Crystal	Symmetry	Theory	Mean atomic volume [A^3/atom]	experimental value
KAuO2	Cmcm	GGA-PBEsol	19.2	KAuO2 (Pmmm): volume = 15.75 Å³/atom (diffraction)